Calculated properties

* ordered NbI₂.₅Br₀.₅ [Pmmn, #59]: r2SCAN+rVV10 magnetization M 0.00 μB per atom
* ordered Hg₀.₅Zn₀.₅SnP₂ [I4̄2m, #121], temperature: 300: Boltzmann equation in PET-MAD, on a structure that the potential relaxed and DFT didn't average lattice thermal conductivity at 300 K from the Boltzmann transport equation with a machine-learned potential 9.64 W/m-K, MLIP-BTE lattice thermal conductivity κL in the best-conducting direction at 300 K 10.63 W/m-K, lattice contribution to the thermal conductivity at 300 K, minimized over direction (Boltzmann equation, ML interatomic potential) 7.65 W/m-K, max-to-min anisotropy ratio of the phonon thermal conductivity at 300 K from BTE calculations with a machine-learned force field 1.39, average lattice thermal conductivity without isotope scattering at 300 K from the Boltzmann transport equation with a machine-learned interatomic potential 10.30 W/m-K, mean relative phonon linewidth at 300 K (BTE, machine-learning potential) 0.63 %
* ZnInGaGeAs₄ (1 0 0) [I4̄, #82]: r²SCAN surface energy 0.84 J m-2
* ordered In₀.₂Al₀.₈Sb [I4̄, #82], carriers: holes: a thermal average over PBEsol's bands (fitted to HSE06's, with spin-orbit coupling) hole conductivity effective mass (HSE06 bands) 0.385 mₑ
* Ba9Sn5Br16 [P3m1]: r²SCAN V/N 36.9 Å³/atom
* coesite (SiO₂): GGA-PBEsol V/N 11.6 Å³/atom [measured: volume 11.39 Å³/atom (diffraction)]
* La₅Sn₃O [I4/mcm, #140]: r2SCAN+rVV10 shear modulus 32 GPa, elastic modulus (E) 78 GPa
* Sc2NbB5 [Cmcm], (170) surface: r²SCAN work function Φ 3.80 eV
* YNbN₂ [I4₁/amd, #141]: r²SCAN E_form -1.47 eV/atom
* In₃SbTe₂ (1 0 5) [Immm, #71]: r2SCAN+rVV10 surface energy 0.49 J m-2
* Pd4ZnAl3 [P4/mmm]: r²SCAN density ρ 8.40 g/cm^3, energy above the convex hull of competing phases 19 meV/atom, cohesive energy (E_coh) 4.41 eV/atom, density of states at the Fermi energy 0.32 per eV per atom
* Sr₃AuSn₃ [C2/m, #12]: linear response in r2SCAN electron-phonon mass enhancement parameter λ 0.28
* BaPt3Zn2 [P6/mmm]: r²SCAN V/N 18.8 Å³/atom
* Ti3V2O11 [C2/c]: r2SCAN+U incompressibility 173 GPa
* Pt₈Te [I4/mmm, #139]: r²SCAN integrated solar absorptance A_sol of an optically flat surface 28 %, luminous transmittance in daylight (10 nm film) 15 %, −Re(ε)/Im(ε) at a wavelength of 633 nm 0.59, reflectivity at 633 nm 72 %, reflectance contrast between polarisations at 633 nm 0 points
* Ni₃Si₂ (2 1 1̄) [P2₁/m, #11], no spin: r²SCAN surface energy 1.88 J m-2
* HfTiO [Cmmm], (131) surface: r²SCAN surface energy 1.98 J m-2
* Ho₂Ni₃Si₅ (0 1 0) [Ibam, #72], no spin: r²SCAN surface energy 1.59 J m-2
* RbAgCdTe2 [Pnma]: HSE06+D3 calculated Eg^dir 1.30 eV, calculated band gap with SOC 1.16 eV, density ρ 6.17 g/cm^3, energy above the convex hull of competing phases 18 meV/atom
* (NO)(PF₆) [Pc, #7]: HSE calculated band gap 4.84 eV
* Bi₂FeScO₆ [Pc, #7]: r2SCAN+U density ρ 7.72 g/cm^3, energy above the convex hull of competing phases 27 meV/atom
* Nb₅TcNi₂B₆ (7 1 0) [Cm, #8], no spin: GGA-PBEsol surface energy 3.52 J m-2
* RbBaTiNbO₆ [R3m, #160]: r²SCAN total (electronic + ionic) dielectric constant 31.2
* Pd2I3Br [C2221]: an optimally tuned hybrid (PBE-based, with a spin-orbit correction) offset of the lowest direct gap above the band gap, calculated with the optimally tuned hybrid 0.04 eV
* Ba2Te [Pnma]: r²SCAN V/N 54.8 Å³/atom
* Ag₂CdP₈ [P2₁/c, #14], temperature: 300: GGA-PBEsol κL in the highest-conductivity direction (BTE, PBEsol, 300 K) 0.98 W/m-K, PBEsol-BTE mean phonon thermal conductivity at 300 K neglecting phonon-isotope scattering 0.80 W/m-K, τ_4ph⁻¹/τ_tot⁻¹ of heat-carrying modes (300 K, BTE, PBEsol) 20.5 %, phonon mean free path at 50% cumulative lattice thermal conductivity at 300 K (BTE, PBEsol) 7.7 nm, PBEsol lattice thermal conductivity κa at T = 300 K from the Peierls–Boltzmann equation 0.69 W/m-K, κL along b at 300 K (BTE, PBEsol) 0.78 W/m-K
* Zn₂SnP₂Te (0 0 1) [I4̄m2, #119]: r2SCAN+rVV10 surface energy 0.75 J m-2
* CuAl₄O₈H₃ [R3̄m, #166]: r²SCAN E_form -2.42 eV/atom
* TaReB (1 0 1) [Ima2, #46]: r²SCAN surface energy 3.21 J m-2
* Cs₂CdGeSe₄ [I4̄2m, #121]: r2SCAN+rVV10 max. principal κL (300 K, BTE, r2SCAN) 2.13 W/m-K
* GaSbTe [Pnma, #62]: HSE calculated Eg^dir 0.94 eV
* InGaSe₃ [Cc, #9]: DD-r2SCANH with spin-orbit coupling calculated band gap 2.00 eV